According to B1WC, stannite Cu2CdGeTe4 (+1% uniaxial strain along [001]) has a computed minimum direct band gap of 0.645 eV.
At the M06-SX level, PbNb2O6 (lead niobate) (Pmma) shows a computed minimum direct band gap of 4.190 eV and a median energy of optical excitations of 7.284 eV.
At the PBE0-1/3 level, SrAl2ZrO6 (R32) shows a computed minimum direct band gap of 6.608 eV.
At the SOGGA level, Sn3Br2I4 (P-3m1) (at 6 GPa) shows a computed minimum direct band gap of 1.000 eV.
According to HSE06+D3, Ga3Se2S (P3m1) has a computed minimum direct band gap of 1.989 eV and a m_h* (harmonic average over directions) of 0.427 m₀.
At the DD-PBE0 level, CuCN (R3m) shows a computed minimum direct band gap of 4.330 eV.
According to HSE06, KB2AsO6 (R-3) has a computed minimum direct band gap of 6.031 eV, a polycrystalline shear modulus in the Voigt-Reuss-Hill approximation of 47.31 GPa, a modulus of elasticity (Hill average) of 116.9 GPa, a C11 of 252.5 GPa, a C12 of 35.87 GPa and a C13 of 33.87 GPa.
According to HISS, HfZrTi2S4Se4 (C2/m) (at 3 GPa) has a computed minimum direct band gap of 0.586 eV.
According to GW (G₀W₀@r2SCAN), ordered GeSe0.5Te0.5 (Pmn21) has a computed minimum direct band gap of 1.101 eV.
At the HSE06 level, ZrHf2PtS8 (P3m1) shows a computed minimum direct band gap of 2.076 eV.
According to HSE06, Cd5ZnS2Te4 (Cm) has a computed minimum direct band gap of 1.393 eV.
At the rev-vdW-DF2 level, niobium trisulphide-I (P-1) shows a computed minimum direct band gap of 0.523 eV. Experimentally, NbS3 (type II, P21/m) has a band gap of 0.38 eV (Peierls (CDW) gap 2Δ, below the Peierls transition, resistivity).
At the rMGGAC level, In2CS (P-4m2) shows a computed minimum direct band gap of 0.976 eV.
At the optB88-vdW level, YSc2AlN4 (C2/m) (+2% biaxial strain in the (010) plane, other dimensions held) shows a computed minimum direct band gap of 1.315 eV.
According to LDA, Hf2N2Se (P63/mmc) has a computed minimum direct band gap of 1.718 eV.
At the HSE06+D3 level, C18H10Cl2O2S2 (P-1) (at 1 GPa) shows a computed minimum direct band gap of 2.007 eV. In experiments on C18H10Cl2O2S2 (P-1) at ambient pressure, the optical gap is 2.08 eV (295 K, optical spectroscopy).